Computed values

According to LDA, a nanosheet of BiSb3Se3Te3 has a theoretical smallest direct gap of 1.057 eV.
According to PET-MAD-S 1.6 (machine-learned potential), PbFCl-type BaFBr has an energy of formation of -3.5 eV per atom.
At the rev-vdW-DF2 level, MoSeTe (P-3m1, no. 164) ((0001)-plane biaxial strain: +1.2%) shows a lattice constant a of 3.459 Å, a lattice constant c of 13.48 Å, a density of 7.192 g/cm³, a mean distance to the nearest neighbour of 2.619 Å, a shortest distance from Se to its first shell of neighbours of 2.565 Å and a longest distance from Se to its first shell of neighbours of 2.565 Å.
At the WC level, MgHg2STe2 (P3m1, no. 156) (remark: doubtful: it includes the strain energy of another functional's geometry) shows an energy of formation of -0.4 eV per atom.
According to PBE, TaWCN (Pmm2) has a density of states within about 0.2 eV of the Fermi level of 0.123 states/eV per atom.
According to rVV10, SnGeO2 (P4mm, no. 99) has a hole mass (harmonic mean over directions) of 1.298 m_e.
According to MACE-MPA-0 (machine-learned potential), TlGaPAs (Ima2, no. 46) has a bulk modulus of 58 GPa.
At the PBEsol level, MgHgS2 (P-4m2, no. 115) ((001)-plane biaxial strain: -2.4%) shows a strain normal to the (001) plane of 3.720 %.
According to LDA, a nanosheet of Ga2TeSe (remark: doubtful) has an electron affinity of 4.6 eV.
According to HSE06@PBE, BaCaHfSnO6 (F-43m, no. 216) has a theoretical band gap of 5.7 eV.
At the MACE-MPA-0 (machine-learned potential) level, NiRu2Co (P-6m2, no. 187) shows an energy of formation of 0.1 eV per atom.
At the PBEsol level, Cd4SeSTe2 (Pm, no. 6) ((001)-plane biaxial strain: +1.2%) shows a volume of 31 Å³ per atom.
At the r²SCAN level, InB3P2Sb2 (R3m, no. 160) (remark: doubtful: the gap is so narrow that the bands may be inverted) shows a mean electron mass of 0.18 electron masses.
At the LAK level, Cd2HgS3 (I-4m2, no. 119) shows a theoretical smallest direct gap of 1.052 eV.
At the GFN1-xTB (tight binding) level, Ge7Si3 (R3m, no. 160) shows an elastic constant C33 of 132.4 GPa and an elastic constant C44 of 33.58 GPa.
As measured, unstrained SrTiO3 (perovskite, I4/mcm) has a band gap of 3.26 eV (single crystal, 3 K, optical absorption). According to HSE06+D3(BJ)-ATM, tetragonal SrTiO3 (+2% [001] uniaxial strain, lateral dimensions fixed) has a theoretical smallest direct gap of 3.447 eV.
According to PBE, TaNbN2 (P-6m2, no. 187) (62% unlike-species pairs, P-6m2 ordering) has a density of states within about 0.4 eV of the Fermi level of 0.089 states/eV per atom and an energy relative to the P-6m2 order with 25% unlike pairs of 0.388 meV/atom.
At the HSE06 level, SrAuBi (P6_3/mmc, no. 194) ((10-10)-plane biaxial strain: -0.5%) (remark: doubtful: the step to a band edge, which was taken from another method's bands, may not hold here) shows a theoretical band gap of 0.0 eV.
According to PET-MAD-S 1.6+D3(BJ) (machine-learned potential), WSSe (Pm, no. 6) ((001)-plane biaxial strain: -1.2%) has an energy relative to the unstrained cell of 4.838 meV/atom and a mean in-plane stress, positive in tension of -3.369 GPa.
According to PBEsol, Mo2Si3C5 (P3m1) has a volume of 11 Å³ per atom.
According to HSE06+D3(BJ), RbAgI2 (P-3m1, no. 164) has a theoretical smallest direct gap of 3.499 eV.
At the PBE level, Ni2CuSn (P3m1, no. 156) ((0001)-plane biaxial strain: -3%) shows a density of states within about 0.4 eV of the Fermi level of 0.573 states/eV per atom, an energy relative to the unstrained cell of 23.23 meV/atom and a mean in-plane stress, positive in tension of -9.376 GPa.
At the SCAN level, WVN2 (P-3m1, no. 164) shows a density of states within about 0.2 eV of the Fermi level of 0.495 states/eV per atom and a mean Fermi velocity of 4.951 10⁵ m/s.
According to PBE+D3(BJ), SnReS3Se (P3m1, no. 156) ((0001)-plane biaxial strain: -0.75%) has a density of states within about 0.4 eV of the Fermi level of 0.438 states/eV per atom, an energy relative to the unstrained cell of 1.509 meV/atom and a mean in-plane stress, positive in tension of -1.589 GPa.